Calculations on Ca2AuBi in Fm-3m (-0.75% biaxial strain in the (001) plane) with HSE06 yield a lowest zone-centre optic mode frequency (negative when imaginary) of 37.89 cm-1.

Calculations on La2Au in R-3m (using the La2Rh cell parameters) with HSEsol yield a DOS near EF (about ±0.2 eV) of 0.824 states/eV per atom and a mean Fermi speed of 4.134 10⁵ m/s.

With r2SCAN, we obtain for Cs3KRb2Au3Br3 in Cm a theoretical direct band gap of 3.202 eV.

With r2SCAN, we obtain for Nb2VBi in P4/mmm an a of 3.533 angstrom, a lattice parameter c of 5.973 angstrom, a density of 9.930 g/cm3, an average distance from each atom to its closest neighbor of 2.782 angstrom and a mean bond length at the Nb site for 14-fold coordination of 3.101 angstrom.

With PBEsol, we obtain for B1 indium antimonide an a of 6.034 angstrom, a density of 7.152 g/cm3, an average distance from each atom to its closest neighbor of 3.017 angstrom and a mean bond length at the Sb site for 6-fold coordination of 3.017 angstrom. In experiments on InSb (cubic, F-43m), the density is 5.78 g/cm³.

With PET-OMat-S (machine-learned potential), we obtain for ordered Mg1.5Zn0.5Cu in Cmmm a formation energy per atom of -0.09 eV/atom.

With PBEsol+SOC, we obtain for BaMnNiSbAs in C2221 a net magnetization of 0.60 μ_B/atom.

With vdW-DF3-opt2, we obtain for HgZnSTe in I212121 an average volume per atom of 27.0 A^3/atom.

Calculations on Ga2AlP2As in P3m1 (+1.2% biaxial strain in the (0001) plane) with DSH yield a theoretical VBM–CBM gap of 2.20 eV.

With PBEsol, we obtain for BeCd4STe4 in Imm2 (remark: doubtful: the cell and its end members may not have kept one structure) an excess enthalpy over a mechanical mixture of Imm2 Be5STe4 and Imm2 Cd5STe4 of 53.92 meV per atom.

With LDA, we obtain for SrAg in Pm-3m an average volume per atom of 26.7 A^3/atom. In the lab, SrAg (Pnma) shows a volume of 31.59 Å³/atom (diffraction).

Calculations on Sc2RuZn2 in I4/mmm with PET-OMat-S (machine-learned potential) yield a Hill shear modulus of 40.33 GPa, a Young's modulus E in the Hill approximation of 106.2 GPa, a C11 of 164.7 GPa, a C12 of 60.82 GPa, a C13 of 82.76 GPa and a C33 of 102.6 GPa.

Calculations on SnPbAuI7 in P1 with SG4 yield a formation energy per atom of -0.49 eV/atom.

Calculations on PtAg in Fddd with HISS yield a theoretical VBM–CBM gap of 0.00 eV.

With HSE06, we obtain for tantalum tetratelluride (TaTe4) in P4/mcc (+0.8% uniaxial deformation along [001]) an average volume per atom of 29.7 A^3/atom. When unstrained TaTe4 (P4cc) is measured, the volume is 28.89 Å³/atom (diffraction).

Calculations on cubic antiperovskite Ca3GeO in Pm-3m (external pressure of 2 GPa) with PBEsol yield an average volume per atom of 19.8 A^3/atom. When Ca3GeO (Pm-3m) at ambient pressure is measured, the volume is 21.14 Å³/atom (diffraction).